{"compound": "Cu2ZnO3", "space_group": "Pmmn", "method": "r2SCAN", "total magnetic moment per atom [μB per atom]": 0.0}
{"compound": "Li4MnSbO6", "space_group": "C2", "method": "r2SCAN+U", "total magnetic moment per atom [μB per atom]": 0.0}
{"compound": "La3O3Cl", "space_group": "R-3", "method": "r2SCAN", "total magnetic moment per atom [μB per atom]": 0.0}
{"compound": "Ca3Fe2O5Cl2", "space_group": "I4/mmm", "method": "r2SCAN+U+rVV10", "total magnetic moment per atom [μB per atom]": 0.0}
{"compound": "CrMnFe", "space_group": "P3m1", "method": "r2SCAN", "total magnetic moment per atom [μB per atom]": 1.2}
{"compound": "HfFeSb", "space_group": "F-43m", "method": "r2SCAN", "total magnetic moment per atom [μB per atom]": 0.3}
{"compound": "Na3Bi2NpTe6", "space_group": "C2/m", "method": "r2SCAN+rVV10", "total magnetic moment per atom [μB per atom]": 0.0}
{"compound": "K3LaCe2Se6", "space_group": "C2/m", "method": "r2SCAN+rVV10", "total magnetic moment per atom [μB per atom]": 0.0}
{"compound": "Sc2Ni3Pt3", "space_group": "Pmmm", "method": "r2SCAN", "total magnetic moment per atom [μB per atom]": 0.2}
{"compound": "CsLaFe4P4", "space_group": "P4/mmm", "method": "r2SCAN", "total magnetic moment per atom [μB per atom]": 0.0}
{"compound": "NiGeO3", "space_group": "R-3", "method": "r2SCAN+U", "total magnetic moment per atom [μB per atom]": 0.0}
{"compound": "LaFe5", "space_group": "P6/mmm", "method": "r2SCAN", "total magnetic moment per atom [μB per atom]": 2.1}
{"compound": "BaSr2RhO5", "space_group": "Immm", "method": "r2SCAN", "total magnetic moment per atom [μB per atom]": 0.0}
{"compound": "FeB (iron monoboride)", "space_group": "I41/amd", "measured": "FeB (FeB type, Pnma): saturation moment per atom = 0.56 μB (bulk magnetic measurements)", "method": "r2SCAN", "total magnetic moment per atom [μB per atom]": 1.1}
{"compound": "C24H28Ni2", "space_group": "P-1", "method": "r2SCAN+rVV10", "total magnetic moment per atom [μB per atom]": 0.0}
{"compound": "In2VO5", "space_group": "Pna21", "method": "r2SCAN+U", "total magnetic moment per atom [μB per atom]": 0.1}
{"compound": "Rb2Li2PaTe4", "space_group": "C2/m", "method": "r2SCAN+rVV10", "total magnetic moment per atom [μB per atom]": 0.0}
{"compound": "BaCo4InO7", "space_group": "P1", "method": "r2SCAN+U", "total magnetic moment per atom [μB per atom]": 0.0}
{"compound": "Zr2WMn3", "space_group": "R-3m", "method": "r2SCAN", "total magnetic moment per atom [μB per atom]": 0.7}
{"compound": "Li4CrRhO6", "space_group": "P1", "method": "r2SCAN+U", "total magnetic moment per atom [μB per atom]": 0.0}
{"compound": "Na4Cr3VO8", "space_group": "R-3m", "method": "r2SCAN+U", "total magnetic moment per atom [μB per atom]": 0.0}
{"compound": "Sc3CrGa3Ge2", "space_group": "P-62m", "method": "r2SCAN", "total magnetic moment per atom [μB per atom]": 0.0}
{"compound": "FeCo2InC", "space_group": "P4/mmm", "method": "r2SCAN", "total magnetic moment per atom [μB per atom]": 0.8}
{"compound": "CuNi2Ge4O12", "space_group": "P-1", "method": "r2SCAN+U", "total magnetic moment per atom [μB per atom]": 0.0}
{"compound": "C14 ScFe2", "space_group": "P63/mmc", "measured": "net moment = 0.773 μB/atom (at 4 K, from magnetisation isotherms, on a powder)", "method": "r2SCAN", "total magnetic moment per atom [μB per atom]": 1.1}
{"compound": "PbVF6", "space_group": "P-1", "method": "r2SCAN+U", "total magnetic moment per atom [μB per atom]": 0.1}
{"compound": "Ca2LaRhO6", "space_group": "P21/c", "method": "r2SCAN", "total magnetic moment per atom [μB per atom]": 0.2}
{"compound": "VFe2AlB4", "space_group": "Pmmm", "method": "r2SCAN", "total magnetic moment per atom [μB per atom]": 0.0}
{"compound": "C8H14CoO12", "space_group": "P-1", "method": "r2SCAN+U+rVV10", "total magnetic moment per atom [μB per atom]": 0.1}
{"compound": "V3Ni4Pt", "space_group": "I4/mmm", "method": "r2SCAN", "total magnetic moment per atom [μB per atom]": 0.0}
{"compound": "V2Rh2Au", "space_group": "P4/mbm", "method": "r2SCAN", "total magnetic moment per atom [μB per atom]": 0.0}
{"compound": "ScVN2", "space_group": "R-3m", "method": "r2SCAN", "total magnetic moment per atom [μB per atom]": 0.0}